DFT-HSE06 run on C18H14BrNO2S in P-1 finished: calculated band gap Eg = 3.9 eV
DFT-HSE06 run on ordered In0.25Ga0.75Te in P6_3mc finished: calculated band gap Eg = 0.9 eV
DFT-HSE06 run on Ba2GaTiS5 in Cmc21 finished: calculated band gap Eg = 2.0 eV
DFT-r2SCAN run on Al4La3Ge4 in C2/m finished: calculated band gap Eg = 0.0 eV
DFT-r2SCAN run on YbRu4B4 in I41/acd finished: calculated band gap Eg = 0.0 eV
DFT-HSE06 run on CaSiO3 in P2_1/m finished: calculated band gap Eg = 6.3 eV
GW (G0W0 from r²SCAN) run on hexagonal In2ZnS4 in P-3m1 finished: calculated band gap Eg = 1.3 eV [experiment: In2ZnS4 (phase not stated): band gap = 2.2 eV]
DFT-HSE06 run on Zn3Ga2Te6 in C2 finished: calculated band gap Eg = 1.5 eV [experiment: Zn3Ga2Te6 (alloy, F-43m): band gap = 1.53 eV (300 K, handbook value)]
DFT-HSE06 run on RbIn2TiBr6 in P-1 finished: calculated band gap Eg = 2.2 eV
DFT-r2SCAN run on GaCuPtIr in F-43m finished: calculated band gap Eg = 0.0 eV
DFT-HSE06 run on Mo4GaTe4S4 in F-43m finished: calculated band gap Eg = 0.9 eV
DFT-r2SCAN run on LaPt4Ga in P-6m2 finished: calculated band gap Eg = 0.0 eV
DFT-HSE06 run on IrAg2LaO6 in P2_1/c finished: calculated band gap Eg = 0.3 eV
DFT-HSE06 run on SrCrAs2O8 in C2/m finished: calculated band gap Eg = 2.4 eV
DFT-r2SCAN run on Ni2Co in P-3m1 finished: calculated band gap Eg = 0.0 eV
DFT-HSE06 run on Al2CS in P-4m2 finished: calculated band gap Eg = 1.2 eV